Simulation summary

chalcanthite (CuSO$_4$·5H$_2$O) by HSE06+D3 -> computed smallest direct band-gap energy E$_g$,dir 4.50 eV
cubic GdRh (Pm-3m) by optB88-vdW -> longitudinal sound velocity 3.71 km s⁻¹, transverse sound speed c$_T$ 1.60 km s⁻¹, Debye temperature θ$_D$ 196 K [measured: Debye temperature 198 K (CsCl type, polycrystal, calorimetric, heat pulse calorimetry)]
defect chalcopyrite CdGa2S4 (I-4), on the r2SCAN structure by QSGW -> computed band gap 4.2 eV [measured: band gap 3.44 eV (single crystal, photoelectric measurements)]
chalcopyrite CdSnP$_2$ by revPBE -> volume per atom 27 Å^3/atom
jalpaite (Ag$_3$CuS$_2$) by HSEsol -> lattice constant a 8.474 Å, cell parameter along the c axis 11.840 Å [measured: a = 8.648, c = 11.788 Å (tetragonal jalpaite, powder, 300 K, diffraction)]
fergusonite SmNbO$_4$ by revPBE -> formation enthalpy -3.0 eV/atom
orthorhombic SmCrO$_3$ by optB86b-vdW -> lattice constant a 5.531 Å, b 7.626 Å, cell parameter along the c axis 5.329 Å [measured: a = 5.488, b = 7.626, c = 5.354 Å (powder, X-ray diffraction, on the paper's own axes)]
cryolite-type K$_3$YF$_6$ (P2$_1$/c) by revPBE -> highest phonon frequency as q → 0 including the nonanalytic term 428 cm-1